Computed values

When ordered MgTe0.25Se0.75 (space group I-42m) is calculated with r2SCAN+rVV10, the total magnetic moment per atom is 0.00 μB per atom. When FeVO3 (space group R3c) is calculated with r2SCAN, the largest atomic magnetic moment is 3.70 μ_B, the saturation magnetization is 0.70 T and the magnitude of the spin polarization at the Fermi level is 100 %. In the lab, FeVO3 (phase not stated) shows a saturation moment per atom of 0.03 μB (4.2 K, at 11 kG, weak net moment, vibrating coil magnetometer). We ran r2SCAN+rVV10 on HfTe (space group R-3m) and found that its ΔE_f is -0.36 eV/atom. When Cs2CrO4 (space group Cmcm) is calculated with r2SCAN, the ρ_calc is 3.96 g/cm^3 and the E_coh per atom is 4.45 eV/atom. Measurements on Cs2CrO4 (phase not stated) find a density of 4.237 g/cm³ (orthorhombic). When Hg2WO4 (space group C2/c) is calculated with HSE06, the computed E_gap is 2.71 eV. When CsSmZnTe3 (space group Cmcm) is calculated with PBE (remark: 4f moments left out), the total magnetic moment per atom is 0.00 μB per atom. When TbCoGa (space group Pnma) (no spin) is calculated with PBE, the shear modulus is 42 GPa and the modulus of elasticity in tension is 111 GPa. When the (001) facet of YCBr (space group C2/m) is calculated with r2SCAN+rVV10, the WF is 4.51 eV. We ran r2SCAN on PuIn3 (space group Pm-3m) and found that its ΔE_f is -0.43 eV/atom. When Cs2AgBSe4 (space group C2) is calculated with r2SCAN+rVV10, the average volume per atom is 32.3 Å3/atom. When UCuAsN (space group P4/nmm) is calculated with r2SCAN, the total magnetic moment per atom is 0.27 μB per atom. When NiMnTeO6 (space group P312) is calculated with PBE, the ΔE_f is -1.09 eV/atom. We ran r2SCAN on BiTh2N2 (space group I4/mmm) and found that its total magnetic moment per atom is 0.00 μB per atom. We ran r2SCAN on NaYTc2O6 (space group Pmc2_1) and found that its ΔE_f is -2.31 eV/atom. We ran r2SCAN on LiNiPdF6 (space group P4_2nm) and found that its total magnetic moment per atom is 0.11 μB per atom. When Eu2BeGe3 (space group P6/mmm) is calculated with r2SCAN, the shear modulus is 52.9 GPa and the modulus of elasticity in tension is 125 GPa. We ran HSE06 on MnF3 (space group C2/c) and found that its average volume per atom is 13.6 Å3/atom. Measurements on MnF3 (C2/c) find a volume of 12.55 Å³/atom (diffraction). We ran r2SCAN on Na2MnSnP (space group P4/nmm) and found that its average volume per atom is 22.1 Å3/atom. When CdIn2Se4 (space group I-42m) is calculated with r2SCAN+rVV10, the minimum optical phonon frequency at q = 0 is 55 cm^-1 and the maximum phonon frequency ω_max at Γ (with NAC) is 237 cm^-1. When LaMnSbO (space group P4/nmm) (transition: Néel) is calculated with PBE linear response, the Weiss temperature from linear-response exchange parameters is -2610 K. When NaInF4 (space group P1) is calculated with r2SCAN, the average volume per atom is 11.1 Å3/atom. When Ta2FeB2 (space group P4/mbm) is calculated with r2SCAN with spin-orbit coupling, self-consistent, the MAE per unit volume K in r2SCAN with self-consistent spin-orbit coupling is -3.49 MJ/m³ and the self-consistent r2SCAN magnetic anisotropy energy per magnetic atom is -1.227 meV. We ran r2SCAN+U on CeCu3Ru4O12 (space group Im-3) and found that its bulk modulus K is 233 GPa. We ran r2SCAN+rVV10 on CdAlSbTe (space group R3m) and found that its bulk modulus K is 49 GPa.